Calculated properties

Compound	Space group	System	Functional	Remark	Result	measured
BiAsO4	I-4	-	SevenNet-0 (machine-learned potential)	without LO-TO splitting	highest phonon wavenumber at q = 0 (without LO–TO splitting) 777 cm⁻¹	-
Ge2SiC	P-6m2, no. 187	-	rev-vdW-DF2	-	volume 21.6 A^3/atom	-
AuGa3	Pm-3n, no. 223	pressure: 5 GPa	r²SCAN+SOC	-	volume 16.6 A^3/atom	-
CdSb	Pbca, no. 61	-	r²SCAN+rVV10	-	volume 29.0 A^3/atom	volume 28.46 Å³/atom (diffraction)
ZnSnBr6	R-3, no. 148	-	DFT-PBE	-	harmonic mean of the directional hole effective masses 0.489 m0	-
Hg4SeTe3	P3m1	-	DFT-PBE	-	shear modulus (VRH average) 12.38 GPa; polycrystalline Young's modulus (Hill) 33.25 GPa; elastic modulus C11 52.61 GPa; elastic modulus C12 29.93 GPa; elastic modulus C13 22.17 GPa; elastic modulus C33 63.59 GPa	-
Li2Ag4O3	P-3m1	-	SevenNet-0 (machine-learned potential)	-	elastic modulus C44 11.22 GPa	-
LaBiFe2O6	R32, no. 155	antiferromagnetic order between adjacent (0001) planes	DFT-PBE	-	computed energy band gap 0.58 eV	LaBiFe2O6 (orthorhombic perovskite, Pnma): band gap 2.17 eV (ceramic, UV-Vis-NIR diffuse reflectance)
PbZn4S5	R3m, no. 160	-	SevenNet-0 (machine-learned potential)	without LO-TO splitting	highest phonon wavenumber at q = 0 (without LO–TO splitting) 314 cm⁻¹	-
cubic perovskite LaAlO3	-	uniaxial strain ∥ [111]: +1.5%	PET-OMAD-S (machine-learned potential)	-	lowest ω_opt(Γ) (< 0 if imaginary) -76.38 cm⁻¹	-
Sr3ZrTi2O9	P-3m1	+1.5% uniaxial strain along [0001]	DFT (LDA)	-	average Poisson strain -0.413 %	-
InAl2NP2	P3m1, no. 156	-	vdW-DF-C09	-	formation enthalpy -0.36 eV/atom	-